Task: estimate the PBE0 result for NaAgO (space group F-43m) (-1% biaxial strain in the (001) plane).
Answer: calculated band gap 0.83 eV

Q: What does PBE give for cubic perovskite PbSnO3 (space group Pm-3m) (remark: without LO-TO splitting)?
A: The top optical phonon is 636 cm-1.

Q: What does PBE give for monoclinic CoNi3Si4 (space group Pm) (applied [100]–[010] shear of +3%)?
A: The density of states within about 0.2 eV of the Fermi level is 0.277 states/eV per atom, the energy relative to the unstrained cell is 4.516 meV/atom and the shear stress is 3.978 GPa.

Task: estimate the PBEsol result for a two-dimensional crystal of W2Se3S (remark: doubtful).
Answer: mean electron mass 0.44 m_e

Q: What does PET-MAD-S 1.6 (machine-learned potential) give for rhombohedral Hf5SiN8 (space group R-3m)?
A: The elastic constant C44 is 71.71 GPa, the Poisson's ratio (Hill average) is 0.309, the longitudinal speed of sound in a polycrystal is 5.860 km/s, the transverse speed of sound in a polycrystal is 3.078 km/s and the elastic Debye temperature is 443.8 K.

Task: estimate the CHGNet 0.3.0 (machine-learned potential) result for hexagonal Y3Ni13B2 (space group P6/mmm) (+1.5% biaxial strain in (0001), no Poisson relaxation).
Answer: energy relative to the unstrained cell 5.721 meV/atom and mean in-plane stress, positive in tension 4.541 GPa

Task: estimate the r2SCAN result for TiWO5 (space group Pmn21).
Answer: energy of formation -2.65 eV/atom

Q: What does PBEsol give for ilmenite NaBiO3 (space group R-3)?
A: The mean electron mass is 0.35 m_e.

Task: estimate the PBEsol result for tetragonal SrPbO2 (space group P4/mmm).
Answer: elastic constant C44 40.14 GPa, Poisson's ratio (Hill average) 0.285, longitudinal speed of sound in a polycrystal 4.540 km/s, transverse speed of sound in a polycrystal 2.488 km/s and elastic Debye temperature 320.5 K

Task: estimate the LDA result for orthorhombic TiSi (space group Cmmm) (biaxially strained by -1.5% in the (001) plane).
Answer: longest distance from Si to its first shell of neighbours 2.773 Å and strain normal to the (001) plane 1.299 %

Task: estimate the r2SCAN result for tetragonal CSi7 (space group I-42m).
Answer: density 2.527 g/cm³, mean distance to the nearest neighbour 2.096 Å, lattice constant a 5.173 Å, lattice constant c 10.24 Å and mean distance from the C site to its 4 nearest neighbours 1.947 Å

Q: What does r2SCAN give for triclinic Ba2LaRuO6 (space group P-1)?
A: The largest spin moment on one atom is 2.099 μB.
In experiments on it, the ordered moment is 1.96 μB (powder, for Ru, neutron diffraction).

Q: What does PBE give for monoclinic ZrGe2SiO8 (space group C2) (biaxially strained by +3% in the (001) plane)?
A: The volume is 18.7 Å³/atom.

Q: What does PET-OMat-S (machine-learned potential) give for rhombohedral Co2Pt2SnSb (space group R3m)?
A: The elastic constant C44 is 9.03 GPa.

Task: estimate the PBE+U result for rhombohedral Eu2Co12Ni3Cd2 (space group R-3m).
Answer: energy of formation 0.13 eV/atom

Task: estimate the r2SCAN result for tetragonal Ge5SiN8 (space group I-4) (+2% biaxial strain in (001), no Poisson relaxation).
Answer: mean in-plane stress, positive in tension 9.117 GPa

Q: What does r2SCAN give for a two-dimensional crystal of CuF2 (under an in-plane biaxial strain of -1.2%)?
A: The ionization energy is 7.95 eV.

Q: What does PBE give for monoclinic SrNiSi2O6 (space group C2/c) (lattice fixed to that of CaNiSi2O6)?
A: The net moment is 0.20 μB/atom.

Q: What does PBEsol give for hexagonal CaCdGe (space group P-62m)?
A: The density is 5.572 g/cm³, the mean distance to the nearest neighbour is 2.860 Å, the lattice constant a is 7.234 Å, the lattice constant c is 4.441 Å and the mean distance from the Ge site to its 9 nearest neighbours is 2.967 Å.
Experimentally, it has a = 7.306, c = 4.479 Å (hexagonal P-62m, powder XRD).

Task: estimate the SevenNet-l3i5 (machine-learned potential) result for tetragonal CaCuPbO4 (space group I4mm) (remark: without LO-TO splitting).
Answer: top optical phonon 630 cm-1

Q: What does PBE give for a two-dimensional crystal of ZrSnS4 (lattice fixed to that of ZrSnSe4)?
A: The ionization energy is 6.72 eV.

Q: What does PBE give for w-BN (space group P63mc) (-0.75% biaxial strain in the (0001) plane)?
A: The mean electron mass is 0.42 m_e.

Task: estimate the GFN1-xTB (tight binding) result for rhombohedral Sn4GeSi3 (space group R3m) (+1% biaxial strain in (0001), no Poisson relaxation).
Answer: energy relative to the unstrained cell 1.143 meV/atom and mean in-plane stress, positive in tension 0.781 GPa

Q: What does PBE give for tetragonal HfTiSe4 (space group I-4m2)?
A: The energy of formation is -1.03 eV/atom.